Simulation summary

aluminum nitride in I-43d / DFT (r2SCAN) / formation energy -1.22 eV/atom; vs experiment: AlN (P63mc): formation enthalpy -318 kJ/mol, or -1.65 eV/atom (298 K, Kubaschewski thermochemical tables)
Bi2Ti3O9 in P21 / r2SCANh / formation energy -2.60 eV/atom
Ag2Sn2Ge3P6 in I-42m / r2SCAN+rVV10 / formation energy -0.03 eV/atom
Ti4NbN5 in R-3m / DFT (r2SCAN) / formation energy -1.78 eV/atom
sodium hexafluorogallate in Ia-3 / hybrid DFT (HSE06) / formation energy -2.88 eV/atom
chromium tantalate in Pmc21 / r2SCAN+U / formation energy -2.78 eV/atom
Rb2SnBr2F2 in Pnma / r2SCAN+rVV10 / formation energy -2.18 eV/atom
Zn2Ge5N8 in Pmn21 / DFT (r2SCAN) / formation energy -0.18 eV/atom
MnZnAl3Sb3Te2 in R3m / r2SCAN+rVV10 / formation energy -0.34 eV/atom
MgBe3Te4 in Pmc21 / r2SCAN+rVV10 / formation energy -0.56 eV/atom
CuCd2AlTe4 in I-42m / DFT (r2SCAN) / formation energy -0.48 eV/atom
B5CN4 in Immm / DFT (r2SCAN) / formation energy -0.99 eV/atom